formula, space group, functional, remark, result, measured
AgMnCl3, R32, r2SCAN+rVV10, -, largest atom-resolved magnetic moment 4.41 μB; Js 0.00 T; magnetic energy difference ΔE = E_other − EFM (lowest-energy other order) -29 meV per magnetic atom, -
Sr2CoTcO6, No. 2, r2SCAN+U, the magnetic order is undecided, largest atom-resolved magnetic moment 2.61 μB; Js 0.19 T; magnitude of the spin polarisation P at the Fermi energy 100 %; magnetic energy difference ΔE = E_other − EFM (lowest-energy other order) 2 meV per magnetic atom, -
KU2O6, Fm-3m, r2SCAN+U, the magnetic order is undecided, largest atom-resolved magnetic moment 0.91 μB; Js 0.08 T; magnetic energy difference ΔE = E_other − EFM (lowest-energy other order) 0.0 meV per magnetic atom, -
GdSBr, No. 14, r²SCAN, -, largest atom-resolved magnetic moment 6.97 μB; Js 0.00 T; magnetic energy difference ΔE = E_other − EFM (lowest-energy other order) -1 meV per magnetic atom, -
Mn2CdP2, P-3m1, r²SCAN, -, largest atom-resolved magnetic moment 3.79 μB; Js 0.00 T; magnetic energy difference ΔE = E_other − EFM (lowest-energy other order) -378.8 meV per magnetic atom, -
gadolinium chromite, No. 63, r2SCAN+U, -, largest atom-resolved magnetic moment 6.84 μB; Js 0.84 T; magnetic energy difference ΔE = E_other − EFM (lowest-energy other order) -16 meV per magnetic atom, -
La3Eu4Rh4Te5, R-3m, PBE, -, largest atom-resolved magnetic moment 6.81 μB; Js 0.68 T; magnitude of the spin polarisation P at the Fermi energy 50 %; magnetic energy difference ΔE = E_other − EFM (lowest-energy other order) 0.0 meV per magnetic atom, -
AgSnF8, No. 5, r²SCAN, -, largest atom-resolved magnetic moment 0.36 μB; Js 0.00 T; magnetic energy difference ΔE = E_other − EFM (lowest-energy other order) -28 meV per magnetic atom, -
tephroite (manganese(II) orthosilicate), -, r2SCAN+U, -, largest atom-resolved magnetic moment 4.26 μB; Js 0.00 T; magnetic energy difference ΔE = E_other − EFM (lowest-energy other order) -23 meV per magnetic atom, "ordered moment 5 μB (orthorhombic, for Mn, 4.2 K)"
indium manganite, No. 146, r2SCAN+U, -, largest atom-resolved magnetic moment 4.16 μB; Js 0.81 T; magnetic energy difference ΔE = E_other − EFM (lowest-energy other order) 4 meV per magnetic atom, "MnInO3 (P63cm): ordered moment 3.25 μB (for Mn, at 1.5 K, by neutron diffraction, on a powder)"
Zn3CrS4, No. 23, r2SCAN+rVV10, the magnetic order is undecided, largest atom-resolved magnetic moment 3.27 μB; Js 0.30 T; magnetic energy difference ΔE = E_other − EFM (lowest-energy other order) 0.2 meV per magnetic atom, -
Li3Mn2SnAs, No. 99, HSE06, -, largest atom-resolved magnetic moment 4.31 μB; Js 0.00 T, -